half-Heusler ZrPtPb by PBE -> volume 22.9 Å³ per atom
YPtGe (Pnma) by r2SCAN -> volume 19.4 Å³ per atom
Lu6CoI12 (R-3) by r2SCAN+U+rVV10 -> volume 35.5 Å³ per atom
Gd2 H1 N2 (Cm) by r2SCAN -> volume 13.5 Å³ per atom
As2 Cu2 Li1 (C2/m) by r2SCAN -> volume 16.4 Å³ per atom
Rb2SnAs2 (Ibam) by HSEsol -> volume 35.6 Å³ per atom [experimental value: volume = 36.15 Å³/atom (diffraction)]
Cu1 Hf2 Rb1 Te5 (Cmcm) by r2SCAN -> volume 33.2 Å³ per atom
Na2PO3 (C2/m) by r2SCAN -> volume 13.0 Å³ per atom
Ba2 O10 Rb1 Ta3 (I4mm) by r2SCAN -> volume 16.0 Å³ per atom
F6 O2 Sr5 (Cm), spin polarization neglected by PBE -> volume 19.9 Å³ per atom
Be2 P2 Zn1 (Ibam), spin polarization neglected by r2SCAN+rVV10 -> volume 15.3 Å³ per atom
Cl6 Na3 V1 (P63/mcm) by r2SCAN+rVV10 -> volume 26.2 Å³ per atom
Ag1 As1 Na2 (Cmcm) by r2SCAN+rVV10 -> volume 22.3 Å³ per atom [experimental value: Ag1 As1 Na2 (C2221): volume = 22.60 Å³/atom (diffraction)]
Bi1 Se2 Tl1 (R-3m) by HSEsol -> volume 29.0 Å³ per atom
Al2 H8 Mg1 (P1) by r2SCAN+rVV10 -> volume 9.8 Å³ per atom
Ag1 P1 Sr1 (P63/mmc) by r2SCAN -> volume 23.3 Å³ per atom [experimental value: volume = 23.09 Å³/atom (diffraction)]
H1 Lu1 O1 (P4/nmm) by vdW-DF-cx -> volume 9.8 Å³ per atom
Cd1 Ni1 O6 Tc2 (Pc) by r2SCAN+U -> volume 11.1 Å³ per atom
hexagonal Mn2P by r2SCAN -> volume 12.2 Å³ per atom [experimental value: volume = 12.26 Å³/atom (diffraction)]
In2 Pt1 Sr1 (Cmcm) by PBE -> volume 25.1 Å³ per atom
willemite-II Si3N4 by PBE -> volume 9.8 Å³ per atom [experimental value: Si3N4 (P63/m): volume = 10.39 Å³/atom (150 K, diffraction)]
CaMg4O5 (C2/m) by HSE06 -> volume 10.2 Å³ per atom
B1 F4 Na1 (I-42m) by r2SCAN -> volume 11.5 Å³ per atom [experimental value: B1 F4 Na1 (Cmcm): volume = 12.11 Å³/atom (diffraction)]
Ag1 Be3 S4 (R3m) by r2SCAN+rVV10 -> volume 15.9 Å³ per atom
Au1 Cd2 Te3 Tl1 (Cmcm) by r2SCAN+rVV10 -> volume 31.1 Å³ per atom
TiO(SO4) (Pnma) by HSE06 -> volume 13.7 Å³ per atom [experimental value: volume = 12.95 Å³/atom (298 K, diffraction)]
As2 Ba1 Mn1 Ni1 (P4/nmm) by r2SCAN -> volume 21.7 Å³ per atom
Fe3 Na5 O8 (C2/m) by r2SCAN+U -> volume 10.7 Å³ per atom
NaWF4 (P2/c) by r2SCAN+U -> volume 13.8 Å³ per atom
F6 I2 Sb1 Ta1 (P-1), spin polarization neglected by r2SCAN+rVV10 -> volume 22.9 Å³ per atom
F7 Lu2 Tl1 (Cmmm) by r2SCAN -> volume 16.3 Å³ per atom
Ir1 Mn1 P1 (F-43m) by r2SCAN -> volume 15.3 Å³ per atom